Calculations on orthorhombic ordered Sc0.75Al0.25N (space group Cmmm) with LDA (VWN) yield a calculated band gap Eg of 0.16 eV.
With HSE06 hybrid DFT, we obtain for monoclinic Cu2Ba2STe2 (space group C2/m) a calculated band gap Eg of 1.69 eV.
Calculations on tetragonal Ca2BeN2 (calcium beryllium nitride) (space group I4/mmm) (at the lattice parameters of Sr2BeN2) with HSE06 hybrid DFT yield a calculated band gap Eg of 1.62 eV.
In the lab, ZrV2 (Fd-3m) shows a band gap of 0 eV (a metal, no gap). With HSE06 hybrid DFT, we obtain for tetragonal Zr-V compound ZrV2 (space group I4/mmm) a calculated band gap Eg of 0.00 eV.
Calculations on V2MoO8 (space group Cmm2) (-1.5% uniaxial strain along [010]) with HSE06 hybrid DFT yield a calculated band gap Eg of 2.30 eV.
When unstrained GaSe (R3m) is measured, the band gap is 2.0 eV. With SCAN+rVV10, we obtain for γ-gallium(II) selenide (applied [11-20]–[1-100] shear of +4.5%) a calculated band gap Eg of 1.14 eV.
Calculations on In4BiSb2Se (space group I-42m) with HSE06 hybrid DFT yield a calculated band gap Eg of 0.00 eV.
Calculations on triclinic Se5S3 (space group P1) (at 2 GPa) with HSE06+D3 yield a calculated band gap Eg of 2.26 eV.
With DD-PBE0, we obtain for rhombohedral AlSiS (space group R-3m) (biaxial ε∥ = +0.75%, (0001) plane) a calculated band gap Eg of 1.77 eV.
With HSE06 hybrid DFT, we obtain for tetragonal Hf6Ga2C (hafnium gallium carbide) (space group P4/mmm) a calculated band gap Eg of 0.00 eV.
Experimentally, unstrained HgO (Pnma) has a band gap of 2.2 eV (at an unstated temperature). With HSE12s, we obtain for trigonal mercury oxide (HgO) (space group P3221) ((11-20) in-plane biaxial strain of +4.5%, no out-of-plane cell relaxation) a calculated band gap Eg of 2.94 eV.
Calculations on orthorhombic Ir-Pt-Ag compound IrPt2Ag (space group Pmmm) with optB88-vdW yield a calculated band gap Eg of 0.00 eV.
Calculations on ZrPdAl (space group P63/mmc) with rev-vdW-DF2 yield a calculated band gap Eg of 0.00 eV.
Calculations on Ba4Pd4Te3Se (space group Imm2) (+1% biaxial strain in the (010) plane) with HSE06 hybrid DFT yield a calculated band gap Eg of 0.58 eV.
As measured, unstrained MoP2 (orthorhombic Cmc21) has a band gap of 0 eV (metallic, no gap). Calculations on orthorhombic molybdenum diphosphide (MoP2) (space group Cmc21) (-1.5% axial strain along [100] at fixed cross-section) with r2SCAN-L yield a calculated band gap Eg of 0.00 eV.
Calculations on cubic caesium selenide (Cs2Se) (space group Fm-3m) with HSE06 hybrid DFT yield a calculated band gap Eg of 2.63 eV.
With HSE06 hybrid DFT, we obtain for Ag3In2GaO6 (space group C2/m) a calculated band gap Eg of 1.72 eV.
With OFR2, we obtain for cubic V-Rh compound VRh3 (space group Pm-3m) (uniaxial strain ε = -0.75% along [111]) a calculated band gap Eg of 0.00 eV.
With QSGW, we obtain for rhombohedral HfSeH2 (space group R3m) (biaxial ε∥ = -0.75%, (0001) plane) a calculated band gap Eg of 1.45 eV.
Calculations on α-aluminium arsenate with DD-r2SCANH yield a calculated band gap Eg of 8.83 eV.
Calculations on tetragonal Pt-Ag-Cu compound PtAgCu (space group I4mm) with AM05 yield a calculated band gap Eg of 0.00 eV.
Calculations on Mo2Si (space group I4/mcm) with vdW-DF3-opt1 yield a calculated band gap Eg of 0.00 eV.
With HISS, we obtain for trigonal ordered Ga0.5In0.5AlO3 (space group P-3m1) (at the lattice parameters of ScInAl2O6) a calculated band gap Eg of 5.28 eV.
Calculations on orthorhombic Sc-Pt-Al compound Sc3Pt2Al (space group Immm) (biaxial ε∥ = -1%, (001) plane) with r2SCAN meta-GGA yield a calculated band gap Eg of 0.00 eV.
With HSE06 hybrid DFT, we obtain for monoclinic Hg4ZnBeTeSe5 (space group Cm) a calculated band gap Eg of 0.75 eV.
With HSE12, we obtain for HfZr3Ga2 (space group Fmm2) a calculated band gap Eg of 0.00 eV.
Calculations on hexagonal ZrPdSi (zirconium palladium silicide) (space group P-6m2) with PBEsol+DMFT yield a calculated band gap Eg of 0.00 eV.
With HSE06 hybrid DFT, we obtain for MgHfCoGa (space group F-43m) a calculated band gap Eg of 0.00 eV.
With r2SCAN0, we obtain for monoclinic CaC2N2Se2 (space group C2/c) a calculated band gap Eg of 5.08 eV.
With DD-RSH-CAM, we obtain for triclinic CaAlGa3O7 (calcium aluminum gallium oxide) (space group P1) (+2% axial strain along [010] at fixed cross-section) a calculated band gap Eg of 6.84 eV.
Calculations on rhombohedral Ga7P6As (space group R3m) with PBEsol0 yield a calculated band gap Eg of 2.58 eV.
With HSE06 hybrid DFT, we obtain for rhombohedral AlRhF6 (aluminum rhodium fluoride) (space group R-3) a calculated band gap Eg of 4.15 eV.